Computed values

Compound & Space group & System & Method & Remark & Result & measured \\
\hline
RuPd4AlI2 & - & 2D sheet, biaxial strain ε∥ = +3% & DFT-PBE & - & mean nearest-neighbour distance 2.719 Å; thickness between the outermost atoms 7.406 Å; minimum first-shell coordination distance d_min of Ru 2.680 Å; longest Ru bond length in the first coordination shell 2.888 Å & - \\
Sn3CGe2 & Cm & - & PET-MAD-S 1.6 (machine-learned potential) & - & lowest ω_opt(Γ) (< 0 if imaginary) 42.04 cm^-1 & - \\
ZrMoSi4 & P2 & - & DFT-PBEsol & doubtful: it includes the strain energy of another functional's geometry & heat of formation -0.6 eV per atom & - \\
ZrMoN2 & P-3m1 & - & HSEsol & - & calculated Eg 0.0 eV & - \\
In5GaN6 & Cm & uniaxially strained by +1.6% along [001] & MACE-MPA-0 (machine-learned potential) & - & mean atomic volume 15 Å³ per atom & - \\
MnMoP2 & P-3m1 & - & PET-OMat-S (machine-learned potential) & - & bulk modulus 165 GPa & - \\
ordered Sn0.25Ge0.25Si0.5O2 & Pmmm & uniaxially strained by +0.8% along [010] & DFT (LDA) & - & calculated min. direct gap 1.992 eV & - \\
NaBiS2 & R-3m & - & DFT-PBE & - & calculated Eg 1.4 eV & NaBiS2 (alloy, Fm-3m): band gap 1.4 eV (nanostructure, optical absorption) \\
GeSi2 & Cm & uniaxially strained by +1% along [010] & GFN1-xTB (tight binding) & - & mean atomic volume 23 Å³ per atom & - \\
AuCu2I3 & P3m1 & - & PET-OMAD-S (machine-learned potential) & - & lowest ω_opt(Γ) (< 0 if imaginary) 14.73 cm^-1 & - \\
tungstenite (WS2) & P6_3/mmc & - & GFN1-xTB (tight binding) & doubtful: it relaxed to a cell whose proportions differ from the given one's by over 8% & mean atomic volume 17 Å³ per atom & volume 17.68 Å³/atom (diffraction) \\
NaLaZr2O6 & Pmma & Pmma order with 33% unlike pairs & DFT-r2SCAN & - & mean atomic volume 13 Å³ per atom & - \\